Computed values

vdW-DF-C09 gives palladium monosilicide (P2$_{1}$3, #198) a cell volume per atom of 14.3 Å^3/atom. As measured, PdSi (Pnma) has a volume of 14.65 Å³/atom (diffraction).
DFT-PBEsol gives Ba2CaTi3O9 (Cmm2) a cell volume per atom of 12.4 Å^3/atom.
DFT (LDA) predicts that Zr$_{4}$AlN$_{3}$ (P6$_{3}$/mmc, #194) (at 5 GPa) has a cell volume per atom of 13.4 Å^3/atom.
DFT-r2SCAN predicts that Cd$_{2}$AuAg (Fm$\bar{3}$m, #225) has a cell volume per atom of 18.7 Å^3/atom. In the lab, it shows a volume of 18.35 Å³/atom (diffraction).
DFT (LDA) predicts that InGaMgO$_{4}$ (R3m, #160) has a cell volume per atom of 11.3 Å^3/atom.
PET-MAD-S 1.6 (machine-learned potential) gives ordered Hf$_{0.5}$Zr$_{0.5}$Si$_{0.5}$Ge$_{0.5}$O$_{4}$ (I$\bar{4}$m2, #119) a cell volume per atom of 11.3 Å^3/atom.
PET-MAD-S 1.6 (machine-learned potential) predicts that InAgS (Cmme, #67) has a cell volume per atom of 29.6 Å^3/atom.
DFT-PBEsol gives AgCu$_{2}$ (P$\bar{3}$m1, #164) a cell volume per atom of 13.3 Å^3/atom.
PET-OMat-S (machine-learned potential) predicts that Pt2PdNiSi4 (Pm) (-1% uniaxial strain along [001]) has a cell volume per atom of 14.5 Å^3/atom.
DFT (LDA) predicts that AuTlAsCl (P3m1, #156) (at 2 GPa) has a cell volume per atom of 26.7 Å^3/atom.
MACE-MPA-0 (machine-learned potential) gives Hf$_{2}$NbO$_{6}$ (P$\bar{3}$m1, #164) a cell volume per atom of 10.8 Å^3/atom.
DFT-PBEsol gives La$_{2}$BiAlO$_{6}$ (P4/mmm, #123) a cell volume per atom of 13.9 Å^3/atom.